B20 MnSi (space group P213) by DFT-r2SCAN -> magnetic moment 1.01 μB/atom [experiment: saturation moment per atom = 0.2 μB (cubic B20, single crystal, SQUID magnetometry)]
SnIr₂Mn (space group Fm3̄m, No. 225) by AM05 -> magnetic moment 1.23 μB/atom
GaIr₂Fe₄Ge (space group P4̄m2, No. 115) by DFT-PBEsol -> magnetic moment 1.20 μB/atom
MnPdP (space group P-62m), spins 120° order by DFT (LDA) -> magnetic moment 0.00 μB/atom
NiRhCo₆ (space group Pmm2, No. 25) by MGGAC -> magnetic moment 1.54 μB/atom
SrVF6 (space group Fm-3m) by LAK -> magnetic moment 0.12 μB/atom
TiCsI₃ (space group P6₃/mmc, No. 194), +2% biaxial strain in the (10-10) plane by HSE12 -> magnetic moment 0.40 μB/atom
Ba2CoPtN (space group P4/mmm), at 6 GPa by DFT-HSE06 -> magnetic moment 0.00 μB/atom
AgCo₃Ca₂ (space group R3̄m, No. 166) by DFT-PBEsol -> magnetic moment 0.58 μB/atom
Al₄Ni₅Co₃ (space group P3m1, No. 156) by BEEF-vdW (remark: doubtful) -> magnetic moment 0.31 μB/atom
AlNiCoNb (space group F4̄3m, No. 216) by MS-B86bl (remark: doubtful) -> magnetic moment 0.36 μB/atom
NiPtCo₄Fe₄ (space group Amm2, No. 38) by DFT (LDA) -> magnetic moment 1.65 μB/atom
Mn₅Pd₄ (space group Immm, No. 71) by DFT-PBEsol (remark: not the ground state) -> magnetic moment 2.16 μB/atom
PdMn (space group P4/mmm, No. 123), at 3 GPa by DFT-HSE06 (remark: not the ground state) -> magnetic moment 2.39 μB/atom
Mn2GeBr6 (space group P-31m) by vdW-DF-C09 -> magnetic moment 1.11 μB/atom
Ta2Mn3Al (space group P4/mmm), -2.4% biaxial strain in the (110) plane by DFT-r2SCAN -> magnetic moment 0.72 μB/atom
CoNiCu3 (space group Imm2), +1.8% shear strain between [001] and [010] by DFT-r2SCAN -> magnetic moment 0.43 μB/atom
FeNi₃ (space group Pmmn, No. 59), -3% biaxial strain in the (001) plane by DFT-HSE06 -> magnetic moment 1.35 μB/atom [experiment: unstrained Fe0.25Ni0.75 (Pm-3m): saturation moment per atom = 1.22 μB (single crystal, 300 K, atomically ordered, volume magnetization)]
CoRbCsAs₂ (space group Cmcm, No. 63) by DFT-PBE -> magnetic moment 0.21 μB/atom
SnPr₃ (space group Pm3̄m, No. 221) by LDA+U -> magnetic moment 2.29 μB/atom
Al₂Mn₃B₂ (space group Cmmm, No. 65), spins alternating (001) planes by DFT-r2SCAN -> magnetic moment 0.00 μB/atom
SnAu₂Mn (space group Fm3̄m, No. 225) by PBEsol+SOC -> magnetic moment 1.04 μB/atom
MnScS₃ (space group Pnma, No. 62) by DFT-r2SCAN -> magnetic moment 0.80 μB/atom
Au₂PtTi₃ (space group P4/mmm, No. 123) by WC -> magnetic moment 0.13 μB/atom